DFT results

Within B3LYP, Ba$_{2}$ZrTiO$_{6}$ (No. 225) (biaxially strained by +0.5% in the (001) plane) is found to have a calculated smallest direct gap of 4.194 eV. B$_{2}$NP (No. 160) (biaxially strained by +1.6% in the (11-20) plane) was studied in B3LYP, where its calculated smallest direct gap equals 2.622 eV. HfSSe (No. 6) (biaxially strained by -1% in the (001) plane) was studied in PBE+D3(BJ) (remark: doubtful: the gap is so narrow that the bands may be crossed or inverted), where its calculated smallest direct gap equals 0.230 eV. Within PBE0, Pb$_{2}$ZrTiO$_{6}$ (No. 99) is found to have a calculated smallest direct gap of 4.737 eV. ScNbO$_{4}$ (No. 115) (under 6 GPa pressure) was studied in PBE, where its calculated smallest direct gap equals 2.195 eV. Experimentally, ScNbO4 (monoclinic wolframite-type, P2/c) at ambient pressure has a band gap of 4.8 eV (powder, UV-vis diffuse reflectance). Within HSEsol, GaGe$_{2}$SbSe$_{5}$ (No. 156) is found to have a calculated smallest direct gap of 0.565 eV. SrPbTi2O6 (P4/mmm) (on the lattice of SrPbSn2O6) was studied in r2SCAN, where its calculated smallest direct gap equals 2.124 eV. trigonal K$_{3}$NaCr$_{2}$O$_{8}$ (-3% [0001] uniaxial strain) was studied in HSE06, where its calculated smallest direct gap equals 4.299 eV. Within PBE0@PBE, ordered GaSe$_{0.75}$S$_{0.25}$ (No. 156) is found to have a calculated smallest direct gap of 2.575 eV. MgZn5S3Se3 (Pm) was studied in PBEsol, where its calculated smallest direct gap equals 1.517 eV. MgPbTi$_{2}$O$_{6}$ (No. 107) was studied in PBE0, where its calculated smallest direct gap equals 5.152 eV. AgNbN$_{2}$ (No. 166) (at the lattice parameters of NaNbN$_{2}$) was studied in PBE0@PBE, where its calculated smallest direct gap equals 2.874 eV. Within HSE06@PBE, GeSi$_{2}$O$_{6}$ (No. 5) (+0.5% [010] uniaxial strain) is found to have a calculated smallest direct gap of 6.684 eV. Ba$_{2}$ZrSnO$_{6}$ (No. 123) was studied in HSE06@PBE, where its calculated smallest direct gap equals 4.285 eV. In the lab, BaZr0.5Sn0.5O3 (alloy, Pm-3m) shows a band gap of 4.2 eV (UV-vis diffuse reflectance at room temperature). c-BN was studied in HSE06@PBE, where its calculated smallest direct gap equals 10.55 eV. Experiment gives BN (hexagonal (layered), P63/mmc) a smallest direct gap of 6.42 eV (film, 300 K, photocurrent excitation spectroscopy). Within HSE06, ScInGa$_{2}$O$_{6}$ (No. 164) (-3% equibiaxial strain in (10-10), other strain components zero) is found to have a calculated smallest direct gap of 4.499 eV. Within HSE06, CaSc$_{2}$Ge$_{2}$ (No. 99) (at the lattice parameters of CaSc$_{2}$Si$_{2}$) is found to have a calculated smallest direct gap of 1.059 eV. SnPtS$_{4}$ (No. 74) was studied in HSE06@PBE, where its calculated smallest direct gap equals 1.814 eV. SiO2 (P6222) was studied in PBE, where its calculated smallest direct gap equals 5.729 eV. In the lab, SiO2 (P42/mnm) shows an optical gap of 8.75 eV (single crystal, 290 K, optical absorption threshold). fluorite CdF$_{2}$ was studied in r2SCAN, where its calculated smallest direct gap equals 4.234 eV. Experiment gives it a smallest direct gap of 8.4 eV. Within PBEsol0, SnSi7 (Amm2) is found to have a calculated smallest direct gap of 1.597 eV. Within PBE0@PBE, Ga5AlN6 (P3m1) (+1% uniaxial strain along [11-20], other dimensions held) is found to have a calculated smallest direct gap of 4.048 eV. Ra$_{2}$SrP$_{2}$O$_{8}$ (No. 166) was studied in HSE06, where its calculated smallest direct gap equals 7.330 eV. KBBF (KBe$_{2}$BO$_{3}$F$_{2}$) (No. 155) (biaxially strained by -0.75% in the (0001) plane) was studied in r2SCAN, where its calculated smallest direct gap equals 6.597 eV. In experiments on unstrained KBe2BO3F2 (R32), the optical gap is 9.7 eV (7 K, lowest).